Calculated properties

r2SCAN run on Pd3S [Cmcm, #63], [100] axis strained uniaxially by -3% finished: volume = 15.7 Å³ per atom
PBEsol run on GeSnSTe [R3m, #160] finished: volume = 25.0 Å³ per atom
r2SCAN run on Cd3Mg2Te5 [R3m, #160], (0001) biaxial strain, ε = +1.6% finished: volume = 35.3 Å³ per atom
r2SCAN+D3(BJ)-ATM run on BaOsF6 [R-3m], at 5 GPa finished: volume = 13.7 Å³ per atom
HSE06 run on delafossite silver aluminate [R-3m, #166], [11-20] axis strained uniaxially by -0.75% finished: volume = 11.0 Å³ per atom; vs lab value: unstrained AgAlO2 (P63/mmc): volume = 11.09 Å³/atom (diffraction)
r2SCAN+D3(BJ) run on Nb5Te2 [I4/mmm], -1% biaxial strain in the (001) plane finished: volume = 20.6 Å³ per atom
SOGGA run on Cd2Hg3S5 [R3m], -2.4% uniaxial strain along [1-100] finished: volume = 24.8 Å³ per atom
PET-OMat-S (machine-learned potential) run on La4GaSnGe4 [P4/m, #83] finished: volume = 26.0 Å³ per atom
CHGNet 0.3.0 (machine-learned potential) run on LuGa2Al2 [I4/mmm, #139], (001) biaxial strain, ε = +2% finished: volume = 19.1 Å³ per atom
PBEsol run on Ti2V6C4AsP3 [Cm] finished: volume = 11.3 Å³ per atom
PBEsol run on Zr2Hf2Ge3 [C2/m] finished: volume = 20.8 Å³ per atom
r2SCAN run on AgAlSe2 [Amm2] finished: volume = 25.0 Å³ per atom; vs lab value: AgAlSe2 (I-42d): volume = 23.83 Å³/atom (diffraction)
LDA run on NaTlAs [C2/m, #12] finished: volume = 24.5 Å³ per atom
rev-vdW-DF2 run on Si3GeS8 [I-42m] finished: volume = 21.1 Å³ per atom
PET-OMAD-S (machine-learned potential) run on Zn4SiGe3O12 [Cm, #8] finished: volume = 13.1 Å³ per atom
PBEsol run on Ac2SeTeF2 [P-3m1, #164] finished: volume = 23.9 Å³ per atom
PBEsol run on TaRhCo2 [P4/mmm, #123], (100) biaxial strain, ε = -3% finished: volume = 12.1 Å³ per atom
r2SCAN run on Cs2AlGaC4O12 [P-1], +1% uniaxial strain along [100] finished: volume = 13.5 Å³ per atom
PET-OMAD-S (machine-learned potential) run on Al3In3Se2S4 [P1, #1] finished: volume = 20.9 Å³ per atom
r2SCAN run on Ta2Pd4Au3 [C2/m, #12] finished: volume = 16.0 Å³ per atom
PET-OMat-S (machine-learned potential) run on NbCo4Ru5 [P4/mmm] finished: volume = 13.0 Å³ per atom
PBEsol run on Hf2ZrVN4 [Pmmm, #47], P = 3 GPa (remark: doubtful: the run may have ended in a false, metastable or unconverged electronic or spin state) finished: volume = 10.7 Å³ per atom
r2SCAN run on NaSn2As2 [R-3m], -1.5% uniaxial strain along [1-100] finished: volume = 25.8 Å³ per atom; vs lab value: unstrained NaSn2As2 (R-3m): volume = 25.55 Å³/atom (diffraction)
mBEEF run on YbHg2P2 [P-3m1] finished: volume = 22.3 Å³ per atom
r2SCAN run on strontium stannate [Imma, #74], (100) biaxial strain, ε = -1% finished: volume = 13.2 Å³ per atom; vs lab value: unstrained SrSnO3 (Pnma): volume = 13.07 Å³/atom (diffraction)
r2SCAN run on SrGeSe2 [Pmc21, #26] finished: volume = 26.4 Å³ per atom
BEEF-vdW run on Ga4As3N [Pm-3m] finished: volume = 17.9 Å³ per atom
PET-OMAD-S (machine-learned potential) run on CaIrPb2 [Cmcm], +1% biaxial strain in the (001) plane finished: volume = 23.9 Å³ per atom
HSE06+D3 run on β-indium monoselenide finished: volume = 30.3 Å³ per atom
PET-OMat-S (machine-learned potential) run on Ta3Rh5 [Cmmm], -1.2% biaxial strain in the (010) plane finished: volume = 15.3 Å³ per atom
rev-vdW-DF2 run on mercuric bromide [Cmc21, #36], P = 4.5 GPa finished: volume = 26.2 Å³ per atom; vs lab value: HgBr2 (Cmc21) at ambient pressure: volume = 32.73 Å³/atom (diffraction)
MACE-MPA-0 (machine-learned potential) run on Mg2Zn3S3Te2 [R3m, #160] finished: volume = 25.3 Å³ per atom